| crystal | symmetry | system | experimental value | method | remark | result |
|---|---|---|---|---|---|---|
| Ti5Ge3 | P-31m, No. 162 | bismuth substitutional on germanium, 1 out of 18 | - | HSE06 hybrid DFT | - | mean density of states in a window of roughly ±0.4 eV centred on EF 0.444 states/eV per atom |
| CsCl-type RuV | - | indium substitutional on vanadium, x_In = 25% | - | r2SCAN meta-GGA | - | mean density of states in a window of roughly ±0.4 eV centred on EF 0.702 states/eV per atom; spin polarisation in the vicinity of the Fermi level 64.40 %; total spin moment ms of the cell 1.823 μ_B; maximum local spin moment 0.905 μ_B |
| Bi2RuZr6 | P31m, No. 157 | scandium substitutional on zirconium (13-fold site), 1 out of 18 | - | HSE06 hybrid DFT | - | mean density of states in a window of roughly ±0.4 eV centred on EF 0.604 states/eV per atom |
| Cu5Ni2Co3 | P3m1, No. 156 | - | - | HSE06 hybrid DFT | - | mean density of states in a window of roughly ±0.4 eV centred on EF 0.404 states/eV per atom; spin polarisation in the vicinity of the Fermi level -43.81 %; maximum local spin moment 2.130 μ_B |
| Hf3S4Te2 | P-3m1, No. 164 | neutral tellurium-site vacancy, 36-site supercell | - | DFT-LDA | - | mean density of states in a window of roughly ±0.4 eV centred on EF 0.317 states/eV per atom |
| Y2Cu2Ga | C2/m | neutral Y interstitial, 35-atom cell | - | DFT (PBEsol) | - | mean density of states in a window of roughly ±0.4 eV centred on EF 0.754 states/eV per atom |
| Hf3Zr4VN8 | R-3m | neutral V-on-Zr antisite (site 2 of 2), 32-atom cell | - | r2SCAN meta-GGA | doubtful | mean density of states in a window of roughly ±0.4 eV centred on EF 0.254 states/eV per atom; total spin moment ms of the cell 6.431 μ_B |
| WV2O6 | P42/mnm | - | ordered moment 0.9 μB (for V, neutron powder diffraction) | OFR2 | - | mean density of states in a window of roughly ±0.4 eV centred on EF 0.434 states/eV per atom; spin polarisation in the vicinity of the Fermi level 93.61 %; maximum local spin moment 1.724 μ_B |
| SnVS2Se2 | P-3m1, No. 164 | - | - | r2SCAN+rVV10 | - | mean density of states in a window of roughly ±0.4 eV centred on EF 0.316 states/eV per atom; spin polarisation in the vicinity of the Fermi level 82.51 %; maximum local spin moment 1.374 μ_B |
| Al8CuPtIr2 | P422, No. 89 | neutral iridium-site vacancy (next to 8 Al and 2 Cu), 24-site supercell | - | TASK | - | mean density of states in a window of roughly ±0.4 eV centred on EF 0.340 states/eV per atom |
| IrO2 | P42/mnm | Re substituting for Ir, 1 in 8 | - | WC | - | mean density of states in a window of roughly ±0.4 eV centred on EF 0.466 states/eV per atom; spin polarisation in the vicinity of the Fermi level -1.57 %; maximum local spin moment 0.132 μ_B |
| In3Pd2 | P-3m1, No. 164 | - | - | optB88-vdW | - | mean density of states in a window of roughly ±0.4 eV centred on EF 0.293 states/eV per atom |
| HfTi5V2N4 | Pm | neutral N interstitial, 36-atom cell | - | DFT (PBEsol) | - | mean density of states in a window of roughly ±0.4 eV centred on EF 0.549 states/eV per atom |
| Cu2UAs2 | P-3m1, No. 164 | neutral antisite arsenic on the copper sublattice, 30-site supercell | - | DFT (PBEsol) | - | mean density of states in a window of roughly ±0.4 eV centred on EF 1.091 states/eV per atom; spin polarisation in the vicinity of the Fermi level 81.27 %; total spin moment ms of the cell 12 μ_B; maximum local spin moment 1.792 μ_B |
| Y2Ge2Bi | P4/mbm | Sn substituting for Bi, 1 in 6 | - | DFT-LDA | - | mean density of states in a window of roughly ±0.4 eV centred on EF 0.533 states/eV per atom |
| La3Ga4Cl | I4/mcm | In substituting for Ga, 1 in 16 | - | DFT (PBEsol) | - | mean density of states in a window of roughly ±0.4 eV centred on EF 0.416 states/eV per atom |